Simulation summary

Crystal	Symmetry	System	Theory	Remark	Result	observed
RuIrNi2Si8	P4/mmm	-	PET-OMat-S (machine-learned potential)	-	lowest q = 0 optical phonon frequency ν_opt (minus sign if imaginary) 109.5 cm⁻¹	-
tolbachite (CuCl2)	C2/m	-	rev-vdW-DF2	-	computed VBM–CBM gap 0.00 eV	-
tetragonal W₅Co₃Pt₂ intermetallic	P4/mmm, no. 123	-	rev-vdW-DF2	doubtful: it includes the strain energy of another functional's geometry	formation enthalpy -0.07 eV per atom	-
trigonal Al1 Ga2 N2 Sb1	P3m1, no. 156	-	WC	doubtful: it includes the strain energy of another functional's geometry	formation enthalpy -0.60 eV per atom	-
hexagonal ordered W₀.₅Mo₀.₅S₂	P6̄m2, no. 187	-	PBE	doubtful: it includes the strain energy of another functional's geometry	formation enthalpy -0.88 eV per atom	-
VPtSi	P-62m	-	PBE	not the ground state	magnetic moment per atom 0.38 μB per atom	-
Zn5Ga	P-6m2	-4.5% uniaxial strain along [1-100]	WC	doubtful	energy difference ΔE with respect to the unstrained lattice 12.93 meV atom⁻¹	-
tetragonal Fe₂IrPd intermetallic	P4/mmm, no. 123	-	RPBE	doubtful: the average over energy may be far from the value at the Fermi level itself, and can even change the other way	near-Fermi-level density of states (DOS, window half-width ≈ 0.4 eV) 0.754 states/eV per atom	-
hexagonal ordered Mg₀.₅Zn₀.₅O	P6̄m2, no. 187	-2.25% biaxial strain in the (10-10) plane, other dimensions held	r2SCAN+D3(BJ)	-	CBM effective mass 0.29 m₀	-
SnSe	Cmcm	-0.5% uniaxial strain along [100]	rVV10	-	energy difference ΔE with respect to the unstrained lattice 0.132 meV atom⁻¹; uniaxial stress σ (positive in tension) -0.287 GPa	-
rhombohedral magnesium nickel phosphide (Mg₂Ni₃P)	R3̄m, no. 166	-	PBEsol	-	mean atomic volume 12.6 Å3/atom	-
tetragonal aluminum phosphate	I4̄, no. 82	-2.25% biaxial strain in the (001) plane	MACE-MPA-0 (machine-learned potential)	-	lowest q = 0 optical phonon frequency ν_opt (minus sign if imaginary) 121.7 cm⁻¹	-
orthorhombic lanthanum titanium aluminum oxide (LaTiAl₂O₆)	Imm2, no. 44	-	MACE-MPA-0 (machine-learned potential)	-	formation enthalpy -3.13 eV per atom	-
monoclinic Ba1 Mo1 O8 P2	C2/m, no. 12	-2% uniaxial strain along [001]	PBEsol	-	mean atomic volume 14.1 Å3/atom	unstrained Ba1 Mo1 O8 P2 (C2/m): volume = 14.06 Å³/atom (diffraction)
hexagonal tin carbide	P6₃mc, no. 186	+3% uniaxial strain along [1-100], other dimensions held	PET-OMat-S (machine-learned potential)	-	energy difference ΔE with respect to the unstrained lattice 10.99 meV atom⁻¹; uniaxial stress σ (positive in tension) 7.018 GPa	-
chalcopyrite copper gallium diselenide	I4̄2d, no. 122	+1% uniaxial strain along [110]	PBEsol	without LO-TO splitting	highest phonon wavenumber at q = 0 (without LO–TO splitting) 242 cm⁻¹	unstrained CuGaSe2 (chalcopyrite, I-42d): highest zone-centre phonon = 273 cm⁻¹ (single crystal, E mode, Raman)
hexagonal NiCu intermetallic	P6̄m2, no. 187	-	EAM (force field)	-	mean atomic volume 11.5 Å3/atom	-
cadmoselite (cadmium selenide)	-	-	BLYP	-	computed smallest valence-to-conduction band gap at the same k-point 0.366 eV	band gap = 1.74 eV (hexagonal)
orthorhombic barium lead zirconium oxide (BaPbZr₂O₆)	Amm2, no. 38	at 6 GPa	PBEsol	-	CBM effective mass 0.60 m₀	-
cubic ordered In₀.₇₅Ga₀.₂₅As	P4̄3m, no. 215	-	B3LYP	-	computed smallest valence-to-conduction band gap at the same k-point 0.646 eV	In0.75Ga0.25As (alloy, F-43m): band gap = 0.57 eV (12 K, band-to-band photoluminescence peak)
cubic CaGa₂ intermetallic	Fd3̄m, no. 227	-	PET-OMat-S (machine-learned potential)	-	longitudinal wave velocity of the polycrystalline aggregate 4.414 km/s; transverse wave speed cT in a polycrystalline solid 2.809 km/s; elastic-constant Debye temperature TD 331.9 K	-
monoclinic magnesium cadmium zinc oxide (MgCdZnO₃)	Cm, no. 8	-1.5% biaxial strain in the (001) plane	PBE	-	a-axis length 12.09 Å; lattice parameter b 3.341 Å; lattice constant c 8.265 Å; crystallographic density Dx 5.116 g/cm^3; mean nearest-neighbor separation 2.023 Å; shortest center-to-vertex distance in the Zn coordination polyhedron 1.981 Å	-
cubic indium nitride	F4̄3m, no. 216	-2.4% biaxial strain in the (001) plane, other dimensions held	PET-MAD-S 1.6 (machine-learned potential)	without LO-TO splitting	highest phonon wavenumber at q = 0 (without LO–TO splitting) 505 cm⁻¹	InN (F-43m): highest zone-centre phonon = 457 cm⁻¹ (film, Raman scattering)
monoclinic chromium manganese selenide (Cr₃MnSe₄)	P2/m, no. 10	+2.4% uniaxial strain along [100]	PET-OMat-S (machine-learned potential)	-	energy difference ΔE with respect to the unstrained lattice 1.815 meV atom⁻¹; uniaxial stress σ (positive in tension) 1.321 GPa	-
GeScSbSe4	-	sheet	rev-vdW-DF2	doubtful	electron affinity 5.29 eV	-
rhombohedral platinum telluride (Pt₂Te₃)	R3̄m, no. 166	+1.2% uniaxial strain along [0001]	PBE+D3(BJ)	-	a-axis length 4.008 Å; lattice constant c 50.56 Å; crystallographic density Dx 10.95 g/cm^3; mean nearest-neighbor separation 2.663 Å; shortest center-to-vertex distance in the Pt coordination polyhedron 2.618 Å; maximum first-shell Pt–neighbour separation r_max 2.732 Å	unstrained Pt2Te3 (R-3m): a = 4.003, c = 50.89 Å (diffraction)
beta-gallium oxide	C2/m, no. 12	+1% uniaxial strain along [010]	PBE	-	a-axis length 12.40 Å; lattice parameter b 3.119 Å; lattice constant c 5.886 Å; crystallographic density Dx 5.632 g/cm^3; mean nearest-neighbor separation 1.891 Å; shortest center-to-vertex distance in the O coordination polyhedron 1.860 Å	Ga2O3 (C2/m): a = 12.226, b = 3.039, c = 5.808 Å (295 K, powder X-ray diffraction, on the paper's own axes); unstrained Ga2O3 (beta, C2/m): density = 5.88 g/cm³
MoGeSi	I4mm	-2% biaxial strain in the (001) plane	PBE	-	mean atomic volume 14.1 Å3/atom	-
trigonal ordered Ga₀.₅Al₀.₅N	P3m1, no. 156	-1% biaxial strain in the (0001) plane	GLLB-SC	-	CBM effective mass 0.26 m₀	-
orthorhombic ordered Ga₀.₇₅Al₀.₂₅P	Pmm2, no. 25	+2.25% shear strain between [100] and [010]	PBEsol	-	mean nearest-neighbor separation 2.356 Å; shortest center-to-vertex distance in the P coordination polyhedron 2.354 Å; maximum first-shell P–neighbour separation r_max 2.364 Å	-
TiPtSi	F-43m	-0.5% uniaxial strain along [001]	PBE	-	computed smallest valence-to-conduction band gap at the same k-point 1.707 eV	-
monoclinic Ce₂Pt₂CdPb intermetallic	Cm, no. 8	+4.5% biaxial strain in the (001) plane	PBE	-	highest spin magnetic moment among all atomic sites 0.702 μB; average in-plane stress (σxx + σyy)/2 (tensile > 0) 3.913 GPa	-